First-principles data

Co1 Cr1 Ge1 (P6₃/mmc, no. 194)
functional: r²SCAN
remark: doubtful
volume: 12.6 Å³ per atom
lab value: volume = 12.43 Å³/atom (300 K, diffraction)

Mo1 S4 Se2 Ta2 (P3m1, no. 156)
functional: rev-vdW-DF2
formation energy: -1.02 eV per atom

As1 P1 Sc2 (P6₃/mmc, no. 194)
functional: PBEsol
formation energy: -1.45 eV per atom

Ga1 Hg1 Ni2 (P4₂/mmc, no. 131)
functional: SevenNet-0 (machine-learned potential)
volume: 14.3 Å³ per atom

C2 Ca1 Co1 Ni1 (I4̄m2, no. 119)
functional: LDA
formation energy: -0.03 eV per atom

In2 Pb5 (R3̄m, no. 166)
functional: rMS-RPBEl
density of states within about 0.2 eV of the Fermi level: 0.518 states/eV per atom

kesterite Cu2ZnSiS4 (I-4)
functional: HSE06
theoretical smallest direct gap: 2.978 eV
hole mass (harmonic mean over directions): 1.160 m_e
shear modulus (Hill average): 36.15 GPa
Young's modulus (Hill average): 94.03 GPa
elastic constant C11: 108.9 GPa
elastic constant C12: 60.00 GPa
lab value: Cu2ZnSiS4 (wurtz-stannite, Pmn21): smallest direct gap = 3.32 eV (300 K)

Hf2 Pt2 S3 Se5 (P3m1, no. 156), external pressure of 8 GPa
functional: r2SCAN+D3(BJ)
change in volume: -13.07 %

Co2 Ta1 (Fd3̄m, no. 227), uniaxially strained by -4.5% along [111], zero transverse strain
functional: HSE06
density of states within about 0.2 eV of the Fermi level: 0.481 states/eV per atom
spin polarisation near the Fermi level: 36.08 %
largest spin moment on one atom: 1.660 μB

Ni5 Pb1 Si1 (P4/mmm, no. 123)
functional: SevenNet-l3i5 (machine-learned potential)
shear modulus (Hill average): 37.78 GPa
Young's modulus (Hill average): 104.1 GPa
elastic constant C11: 201.9 GPa
elastic constant C12: 113.8 GPa
elastic constant C13: 121.6 GPa
elastic constant C33: 161.2 GPa

Ge6SSe2Te3 (C2/m), at 0.5 GPa
functional: PET-OMat-S (machine-learned potential)
volume: 24.2 Å³ per atom

Ag2 Ba1 Si1 Zn1 (Imm2, no. 44)
functional: HISS
theoretical band gap: 0.00 eV